{"formula": "GaN", "case": "at a pressure of 12 GPa", "xc": "PET-MAD-S 1.6 (machine-learned potential)", "directionally averaged lattice thermal conductivity κL at 300 K [W/m·K]": 285.5, "lattice thermal conductivity perpendicular to the c axis at 300 K [W/m·K]": 275.8, "lattice thermal conductivity κL along c at 300 K [W/m·K]": 304.9, "average lattice thermal conductivity of the isotopically pure crystal at 300 K [W/m·K]": 380.3, "measured": "GaN (P63mc): thermal conductivity 2 W/(cm K) (single crystal, 1e+18 carriers per cm³, in the basal plane, 298 K, n-type, laser flash), thermal conductivity 2 W/(cm K), or 200 W/(m K) (single crystal, 1e+18 carriers per cm³, along c, 298 K, n-type, laser flash); GaN (P63mc) at ambient pressure: thermal conductivity 220 W/(m K)"}
{"formula": "cubic antiperovskite K₃OI", "case": "at a pressure of 6 GPa", "xc": "PBEsol", "remark": "without LO-TO splitting", "highest optical phonon frequency at Γ [cm-1]": 322}
{"formula": "Mg₃ZnO₄", "sg": "Pm-3m, no. 221", "case": "biaxial ε∥ = -3%, (001) plane", "xc": "PBE0@PBE", "calculated lowest direct band-gap energy E_dir [eV]": 6.132}
{"formula": "AlBN₂", "sg": "P-4m2, no. 115", "xc": "PBEsol", "ρ_calc [g cm⁻³]": 3.386, "mean distance to the closest neighbouring atom [Å]": 1.693, "mean interatomic distance between boron and its 4 nearest neighbouring atoms [Å]": 1.643, "mean interatomic distance between aluminum and its 4 nearest neighbouring atoms [Å]": 1.843}
{"formula": "argutite (GeO₂)", "case": "at a pressure of 3 GPa", "xc": "PBE", "electron effective mass m* [m_e]": 0.21}
{"formula": "GaP", "case": "at a pressure of 1 GPa", "xc": "PBEsol", "a-axis lattice constant [Å]": 5.417, "ρ_calc [g cm⁻³]": 4.207, "mean distance to the closest neighbouring atom [Å]": 2.346, "distance from gallium to the closest atom in its first coordination shell [Å]": 2.346, "distance from gallium to the furthest atom in its first coordination sphere [Å]": 2.346, "volumetric change [%]": -1.132, "measured": "GaP (F-43m) at ambient pressure: a = 5.45 Å (300 K), density 4.13 g/cm³ (theoretical density)"}
{"formula": "ScCu", "sg": "Pm-3m", "case": "on the lattice of ScAu", "xc": "WC", "density of states within about 0.2 eV of the Fermi energy [states/eV per atom]": 0.768, "average band velocity magnitude at EF [10⁵ m/s]": 4.442}
{"formula": "AuAg₂Sn", "sg": "P-6m2, no. 187", "xc": "PBEsol", "Hill shear modulus [GPa]": 11.92, "E_Hill [GPa]": 34.36, "elastic stiffness constant C11 [GPa]": 109.2, "elastic stiffness constant C12 [GPa]": 92.02, "elastic stiffness constant C13 [GPa]": 84.59, "elastic stiffness constant C33 [GPa]": 150.8}
{"formula": "PdAuGaSb", "sg": "P3m1", "xc": "WC", "density of states within about 0.2 eV of the Fermi energy [states/eV per atom]": 0.341, "average band velocity magnitude at EF [10⁵ m/s]": 8.338}
{"formula": "Cd₄TeS₃", "sg": "P-43m, no. 215", "xc": "SCAN", "V/N [Å³ per atom]": 27.5}
{"formula": "C54-TiSi₂", "case": "uniaxially strained by -1.5% along [010]", "xc": "LDA", "density of states within about 0.2 eV of the Fermi energy [states/eV per atom]": 0.351, "strain energy Es [meV per atom]": 3.498, "uniaxial stress (+ tensile, − compressive) [GPa]": -5.488}
{"formula": "RbYS₂", "sg": "R-3m, no. 166", "case": "biaxial ε∥ = -3%, (0001) plane", "xc": "PBEsol on HSE06 bands + SOC", "orientation-averaged electron mobility at 300 K [cm² V⁻¹ s⁻¹]": 42.53, "electron mobility μn (avg. in strained plane, T = 300 K) [cm² V⁻¹ s⁻¹]": 47.22, "μe at 300 K (⊥ strained plane) [cm² V⁻¹ s⁻¹]": 33.14}
{"formula": "bcc Ta", "case": "biaxially strained by +1.5% in the (001) plane, cell otherwise fixed", "xc": "PBEsol", "e-ph resistivity at 300 K (I ∥ ab) [micro-ohm cm]": 14.30, "c-axis resistivity due to electron-phonon scattering at 300 K [micro-ohm cm]": 13.84, "EPC constant λ": 0.993, "electron mean free path at 300 K [nm]": 3.361, "measured": "unstrained Ta (Im-3m): resistivity 12.2 μΩ cm (single crystal, 273 K, dc potential probes), electron–phonon coupling constant 0.69 (empirical, from tunnelling or Tc measurements); unstrained Ta (bcc, Im-3m): resistivity 12.3 μΩ cm"}
{"formula": "BaGe₂", "sg": "P-3m1, no. 164", "xc": "LDA", "formation enthalpy [eV/atom]": -0.58}
{"formula": "WPdSi", "sg": "F-43m, no. 216", "xc": "PBEsol", "lowest zone-center optical phonon frequency (negative if imaginary) [cm-1]": 171.5}
{"formula": "LiAlTe₂", "sg": "I-42d, no. 122", "xc": "PBEsol", "elastic stiffness constant C33 [GPa]": 40.64, "elastic stiffness constant C44 [GPa]": 18.46, "ν_VRH": 0.319, "polycrystalline P-wave velocity [km s⁻¹]": 3.374, "transverse wave speed cT in a polycrystalline solid [km s⁻¹]": 1.740, "elastic Debye temperature θD [K]": 187.7}